At the DFT (PBEsol) level, Li2TaVO6 (R-3) shows a volume of 10 Å³ per atom.

At the DFT (PBE) level, EuZn<sub>2</sub>CSe (No. 156) (-2% equibiaxial strain in (0001)) shows a volume of 18 Å³ per atom.

Measurements on GeO2 (P42/mnm) find a volume of 9.22 Å³/atom (diffraction). According to DFT (PBE), α-PbO2-type GeO2 (Pbcn) has a volume of 10 Å³ per atom.

According to PET-OMat-S (machine-learned potential), GaAlN2 (P3m1) (P3m1 order with 33% unlike pairs) has a volume of 11 Å³ per atom.

According to PET-OMAD-S (machine-learned potential), In<sub>5</sub>AlN<sub>6</sub> (No. 8) (uniaxially strained by +1.5% along [100]) has a volume of 15 Å³ per atom.

At the CHGNet 0.3.0 (machine-learned potential) level, YBiV<sub>2</sub>O<sub>8</sub> (No. 119) (-1.5% equibiaxial strain in (110)) shows a volume of 14 Å³ per atom.

At the PET-OMat-S (machine-learned potential) level, PdNiSi<sub>4</sub> (No. 166) (remark: doubtful: it relaxed to a cell whose proportions differ from the given one's by over 8%) shows a volume of 15 Å³ per atom.

At the BLYP level, CuPt-ordered In<sub>0.5</sub>Ga<sub>0.5</sub>Sb shows a volume of 36 Å³ per atom.

At the DFT (PBEsol) level, AgCd<sub>2</sub>GaO<sub>4</sub> (No. 10) shows a volume of 12 Å³ per atom.

According to PET-OMAD-S (machine-learned potential), AgIn<sub>2</sub>Sn<sub>2</sub> (No. 139) has a volume of 24 Å³ per atom.

At the DFT (PBE) level, GeSi<sub>5</sub>C<sub>6</sub> (No. 157) (+1% equibiaxial strain in (10-10)) shows a volume of 11 Å³ per atom.

At the PBE+D3(BJ) level, ordered Hf<sub>0.5</sub>Zr<sub>0.5</sub>S<sub>2</sub> (No. 164) (uniaxially strained by -4.5% along [1-100]) shows a volume of 21 Å³ per atom.